formula & symmetry & system & lab value & functional & remark & result \\
\hline
In4P3Sb & P1 & neutral Sb-on-P antisite (site 1 of 3), 32-atom cell, from the pure elements & - & r²SCAN & - & formation enthalpy 0.32 eV \\
beta-MoNi4 (101) surface & - & 6.0-Å-thick slab & - & AM05 & - & work function φ 4.32 eV \\
tetragonal Ru2CoAl3 (101) surface & P4/mmm & 8.4-Å-thick slab & - & HSE & - & net magnetic moment μ 0.32 μB/atom \\
tetragonal Ta2Ir2AlSb (110) surface & I-42d & 4.3-Å-thick slab & - & HSEsol & doubtful: it includes the strain energy of another functional's geometry & E_surf 2.47 J/m2 \\
scheelite-type calcium tungstate & - & - & - & HSE & - & calculated band gap Eg 5.59 eV \\
tetragonal Ni3Cu4 & I4/mmm & neutral H_i center, simulation box of 35 atoms & - & r²SCAN & - & electronic density of states near the Fermi level (within about 0.4 eV) 0.752 states/eV per atom; near-EF spin polarization -36.96 %; total magnetization of the cell 5.868 Bohr magnetons; largest on-site spin moment 0.674 Bohr magnetons \\
La3In3Sc2O12 & R3 & - & - & HSE & - & atomic volume 14.6 A^3/atom \\
orthorhombic Ta3W2N5 & Amm2 & - & - & r2SCAN-L & - & electronic density of states near the Fermi level (within about 0.4 eV) 0.358 states/eV per atom \\
MgZn7S7Te & P1 & neutral S vacancy (site 5 of 7), 32-atom cell & - & HSE & - & average outward relaxation of the first-neighbor shell around the defect -0.012 angstrom; greatest distance moved by any host atom 0.632 angstrom \\
cubic TiRu2Si (110) surface & Fm-3m & 18.9-Å-thick slab & bulk TiRu2Si (Fm-3m): band gap 0.24 eV (polycrystal) & mBEEF & - & calculated band gap Eg 0.00 eV \\
rhombohedral AgCu2Al4 & R-3m & - & - & DFT-LDA & - & electronic density of states near the Fermi level (within about 0.4 eV) 0.287 states/eV per atom \\
PdIn & Pm-3m & Si substituting for In, 1 in 16 & - & PET-MAD-S 1.6 (machine-learned potential) & - & substitutional energy 0.58 eV \\
ScPdSi & - & (11-20) film, about 11 Å thick (on the ordered crystal's own axes) & - & GGA-PBEsol & - & work function φ 4.22 eV \\
tetragonal Ti2TaIr & P4/mmm & - & - & PET-OMAD-S (machine-learned potential) & without LO-TO splitting & highest phonon wavenumber at q = 0 (without LO–TO splitting) 277 cm⁻¹ \\
orthorhombic Pb4CdS5 & Immm & - & - & HSE & - & electron effective mass 0.22 m_0 \\
tetragonal Ga2GeSe (110) surface & I-42d & 8.1-Å-thick slab & - & HSE & - & electron affinity χ 3.73 eV \\
tetragonal V5S4 (101) surface & I4/m & 8.8-Å-thick slab & - & GGA-PBEsol & - & calculated band gap Eg 0.00 eV \\
hexagonal Mg4Zn3 (0001) surface & P6_3/m & 11.5-Å-thick slab & - & GGA-PBEsol & - & work function φ 3.88 eV \\
monoclinic Cu2ZnSiS3Te (010) surface & Cm & 7.5-Å-thick slab & - & HSE & - & E_surf 0.36 J/m2 \\
Rh2AgZn3 & P4/mmm & (101) surface, 11.5 Å film & - & GGA-PBEsol & - & work function φ 4.20 eV \\
monoclinic BiSb3S2Te4 & Pm & - & - & r2SCAN+D3(BJ) & - & electron effective mass 0.17 m_0 \\
monoclinic SrBiF5 (110) surface & C2/c & 8.4-Å-thick slab & - & HSE & - & calculated minimum direct energy gap 6.528 eV \\
orthorhombic Pt2Pd4B & Fddd & neutral V_Pd center, 28-atom cell, μi = μi(pure element) & - & GGA-PBEsol & - & formation enthalpy 1.44 eV \\
tetragonal Ag2HgGeTe4 & I-4 & Tl_Hg center, on 1 of 4 sublattice sites & - & r²SCAN & - & lattice constant a 6.439 angstrom; lattice parameter c 12.65 angstrom; average of the 4 shortest interatomic distances from the doping site 2.966 angstrom; ΔV/V (per-atom volumes) 1.347 % \\
trigonal Pt3TeS2Se3 & P3m1 & neutral Pt_Se center (site 2 of 3), simulation box of 36 atoms & - & r2SCAN+D3(BJ) & doubtful: the result may have an error that comes from the set-up or the analysis & average outward relaxation of the first-neighbor shell around the defect -0.057 angstrom \\
monoclinic Zr6C5O (010) surface & C2/m & 9.9-Å-thick slab & - & GGA-PBEsol & - & work function φ 3.61 eV \\
tetragonal PtNi3Ge2 & P4mm & Pb_Ge center (next to 5 Ni and 4 Pt), on 1 of 8 sublattice sites & - & GAM & doubtful: it includes the strain energy of another functional's geometry & substitutional energy 2.34 eV \\
tetragonal ZnV2O4 & I4_1/amd & As_Zn center, on 1 of 4 sublattice sites & - & r²SCAN & not the ground state & lattice constant a 5.919 angstrom; lattice parameter c 8.621 angstrom; average of the 4 shortest interatomic distances from the doping site 2.021 angstrom; ΔV/V (per-atom volumes) 2.623 % \\
tetragonal Hf5Mn4Ru & P4/mmm & - & - & MACE-MPA-0 (machine-learned potential) & - & B0 140 GPa \\
monoclinic FeIr2Ni8 & C2/m & - & - & vdW-DF & - & electronic density of states near the Fermi level (within about 0.4 eV) 1.336 states/eV per atom; near-EF spin polarization -21.00 %; largest on-site spin moment 2.803 Bohr magnetons \\
tetragonal VW8 (100) surface & I4/mmm & 14.1-Å-thick slab & - & r²SCAN & - & E_surf 4.32 J/m2 \\
rhombohedral PtPdNi2 & R-3m & - & - & GGA-PBEsol & - & polycrystalline transverse sound velocity 2.415 km s⁻¹; elastic Debye temperature θD 344.8 K \\